r²SCAN gives SrRh2Zn2 (I4/mmm) a Fermi-level DOS projected onto Sr 4d orbitals (per eV per Sr atom) of 0.26, a Fermi-level DOS projected onto Rh 4d orbitals (per eV per Rh atom) of 0.60 and a Fermi-level DOS projected onto Zn 3d orbitals (per eV per Zn atom) of 0.017.

r2SCAN+rVV10 predicts that MnN2S2 (P-1, #2) has an intralayer electron effective mass of 0.90 mₑ, a me* (DOS) of 5.5 mₑ, an effective conduction band density of states (300 K) of 3.2e+20 per cm³, a separation between the lowest conduction band and the next one of the same spin of 0.07 eV, a hole mass of 0.60 mₑ and a hole effective mass parallel to the layers of 0.40 mₑ.

r²SCAN gives LaCrSe3 (Pnma, #62) a mh* along b of 0.31 mₑ, a hole effective mass along a of 0.37 mₑ and a hole effective mass along c of 1.6 mₑ.

r2SCAN+rVV10 predicts that Na4SnSe4 (P-421c) has a me* (DOS) of 0.29 mₑ, an effective conduction band density of states (300 K) of 4e+18 per cm³, an energy separation to the next conduction band of 0.18 eV, a hole mass of 1.1 mₑ, a mdh* of 2.0 mₑ and a NV (300 K) of 6.9e+19 per cm³.

r2SCAN+U gives TlNi(SO4)2 (C2/m, #12) a zz component of the Tl electric-field-gradient tensor in its principal axis system of -7.04 ×10²¹ V/m², an asymmetry parameter of the electric field gradient at Tl of 0.27, a zz component of the Ni electric-field-gradient tensor in its principal axis system of -2.22 ×10²¹ V/m², an asymmetry parameter of the electric field gradient at Ni of 0.05, a magnitude of e²qQ/h at the Ni site of 8.69 MHz and a highest-frequency Ni NQR line of 4.35 MHz.

r²SCAN gives BaSn4(PO4)6 (R-3, #148) an average Bader volume of Ba of 23.7 Å^3, an average Bader volume of Sn of 9.5 Å^3, an average Bader volume of P of 2.7 Å^3 and an average Bader volume of O of 15.8 Å^3.

r2SCAN shifted to the HSE06 gap gives ZnInPS (R3m, #160) a computed optical absorption onset relative to Eg of 0.15 eV, a threshold energy for direct absorption of 10 per micrometer of 3.28 eV, a direct absorption coefficient at 589 nm of 1.5 per μm and an ideal solar cell efficiency for a 0.5 μm thick absorber with direct absorption only of 22.9 %.

r²SCAN gives TiMnGa4 (P4/mmm) a number of 4p electrons per gallium atom in filled states of 2.1 and a mean energy of the filled gallium 4p states measured from the Fermi level of -3.48 eV.

r²SCAN predicts that MgPd5Si (P4/mmm) has a maximum ρλ over the transport axes of 16.2 ×10⁻¹⁶ Ω m².

r²SCAN predicts that Ni3Cu (C2/m, #12) (remark: metallic, and in good metals electrons carry most of the heat) has a B/G of 2.28, a longitudinal sound velocity of 5.90 km/s, a transverse sound velocity of 3.10 km/s, a mean acoustic wave velocity of 3.47 km/s, a TD of 468 K and a κ_min of 1.4 W m⁻¹ K⁻¹.

r2SCAN+SOC predicts that CdZn3O4 (Pmn2_1, #31) has a bandgap (r2SCAN, SOC included) of 0.77 eV. Experiment gives CdZn3O4 (alloy, P63mc) a band gap of 2.46 eV (film, near-band-edge luminescence).

r²SCAN predicts that CaYbFeN2 (C2/m, #12) has a computed band gap with SOC of 0.00 eV.

r²SCAN predicts that Ba2MgZn4Ge3 (P-4m2, #115) has an interband contribution to ε2 at 0.5 eV of 29, an interband contribution to ε2 at 0.75 eV of 19, an interband contribution to ε2 at 1 eV of 16, an interband contribution to ε2 at 1.25 eV of 17, an interband contribution to ε2 at 1.5 eV of 21 and an interband contribution to ε2 at 2 eV of 20.

r2SCAN+U predicts that MnPtTeO6 (P-31c) has an electron effective mass in the ab plane of 1.4 mₑ and a me* along c of 2.2 mₑ.

r²SCAN gives MnNiSi2 (P21) a number of 3d electrons per manganese atom in filled states of 6.1, a mean energy of the filled manganese 3d states measured from the Fermi level of -2.21 eV, a number of 3d electrons per nickel atom in filled states of 8.9, a mean energy of the filled nickel 3d states measured from the Fermi level of -2.90 eV, a number of 3p electrons per silicon atom in filled states of 2.9 and a mean energy of the filled silicon 3p states measured from the Fermi level of -5.16 eV.

r2SCAN+rVV10 shifted to the HSE06 gap predicts that GaPSe4 (I-4) has a n∞ of 2.61, an electronic contribution to the dielectric constant of 6.80, a refractive index at 589 nm of 2.81, a double refraction at long wavelengths of 0.070, a birefringence at 589 nm of 0.056 and a threshold energy for direct absorption of 1 per micrometer of 2.99 eV.